First-principles data

At the HSE level, yttrium orthoaluminate in No. 62 shows a high-frequency dielectric constant ε∞ of 3.71, a refractive index n of 1.93, a birefringence Δn of 0.025, a reflectivity below the band gap of 0.100 and an electronic polarisability of 5.77 Å³ per formula unit. Experiment gives it an electronic permittivity of 3.677 (orthorhombic distorted perovskite (Pbnm), single crystal, along a, 300 K, spectroscopic ellipsometry), a refractive index of 1.938 (orthorhombic, single crystal, at 589 nm, birefringent) and a size of the birefringence of 0.017 (single crystal, at 589 nm).
At the HSE level, Ag3InF6 in R-3c shows a high-frequency dielectric constant ε∞ of 2.53, a refractive index n of 1.59, a birefringence Δn of 0.015, a reflectivity below the band gap of 0.052 and an electronic polarisability of 12.7 Å³ per formula unit.